First-principles data

[G0W0 with spin-orbit coupling] K3AgSn3Se8 [P4/nbm]: theoretical band gap = 2.32 eV [expt.: band gap 1.8 eV]
[HSEsol] K40Cu7AsO16Se8 [Fmm2]: theoretical band gap = 1.35 eV
[HSE06] LiBe2BO4 [I-42m]: theoretical band gap = 8.62 eV
[HSE06] SiCl2 [Pnma]: theoretical band gap = 2.77 eV
[HSE06] Wadsley–Roth Nb9O21(PO4) [I-4]: theoretical band gap = 3.69 eV
[HSE06] Zn15Co16SiO48 [P1]: theoretical band gap = 1.74 eV
[HSE06] Cs10Ge4Te3 [P-42m]: theoretical band gap = 1.65 eV
[r²SCAN] Ni2AlSi [P6_3/mmc]: theoretical band gap = 0.00 eV